Computed values

At the mBEEF level, CoPdNi2In in P3m1 shows a net magnetic moment μ of 0.56 μB/atom.
At the AM05 level, Ta3CrRu4 in Im-3m shows a net magnetic moment μ of 0.48 μB/atom.
According to LDA, Mn2CoZn in P4mm (at 5 GPa) has a net magnetic moment μ of 1.48 μB/atom.
According to r²SCAN, FePtNi in I4mm (+0.8% biaxial strain in the (110) plane) has a net magnetic moment μ of 1.40 μB/atom.
According to r²SCAN, Ca2Co3Pt in R-3m has a net magnetic moment μ of 0.74 μB/atom.
At the MS-PBEl level, Fe2Co3Ge in P-3m1 shows a net magnetic moment μ of 1.79 μB/atom.
At the MGGAC level, manganese hexafluorotitanate in Fm-3m shows a net magnetic moment μ of 0.62 μB/atom.
At the LDA level, Fe3Rh4Ge in P4/mmm (at 8 GPa) shows a net magnetic moment μ of 1.43 μB/atom.
At the HSEsol level, Nb10FeCo in I4/mmm shows a net magnetic moment μ of 0.14 μB/atom.
At the TM level, CuAu-I-type PtMn (+2.25% biaxial strain in (110), no Poisson relaxation) shows a net magnetic moment μ of 0.00 μB/atom.
At the r2SCAN+SOC level, Zr8Fe3Ge in P422 shows a net magnetic moment μ of 0.28 μB/atom.
According to rVV10, Sc2TiZn6 in P6/mmm has a net magnetic moment μ of 0.06 μB/atom.
According to AM05, dimanganese arsenide in P4/nmm has a net magnetic moment μ of 1.62 μB/atom.
According to LDA, Ag2RuBr6 in Fm-3m (on the lattice of K2RuBr6) has a net magnetic moment μ of 0.21 μB/atom.
According to GGA-PBEsol, CoGe2 in P-62m has a net magnetic moment μ of 0.12 μB/atom.
According to r2SCAN+rVV10, VWS3Se in P3m1 (cell parameters taken from TaWS3Se) has a net magnetic moment μ of 0.16 μB/atom.
At the rVV10 level, vanadium ditelluride in P-3m1 shows a net magnetic moment μ of 0.39 μB/atom.
According to HSE, rutile molybdenum dioxide in P42/mnm has a net magnetic moment μ of 0.67 μB/atom.
According to TPSS, L12 MnNi3 in Pm-3m (uniaxial strain ∥ [110]: +1%) has a net magnetic moment μ of 1.28 μB/atom. In experiments on unstrained MnNi3 (Pm-3m), the saturation moment per atom is 1.015 μB (ordered, annealed 3 weeks at 470 C, extrapolated to infinite field and 0 K, specific magnetization).
According to GGA-PBEsol, ZrV2O in Cmmm has a net magnetic moment μ of 0.09 μB/atom.
At the GGA-PBEsol level, TaCo2In in Fm-3m shows a net magnetic moment μ of 0.49 μB/atom.
At the r2SCAN+SOC level, FrOsF6 in R-3 shows a net magnetic moment μ of 0.37 μB/atom.
According to HISS, AgMn2TlTe4 in I-42m has a net magnetic moment μ of 0.00 μB/atom.
According to HSE, D019 Fe3Sn (+1.8% [11-20]/[0001] shear strain) has a net magnetic moment μ of 2.17 μB/atom. In the lab, Fe3Sn (P63/mmc) shows a net moment of 1.7 μB/atom (at 2 K, by SQUID magnetometry, on a single crystal).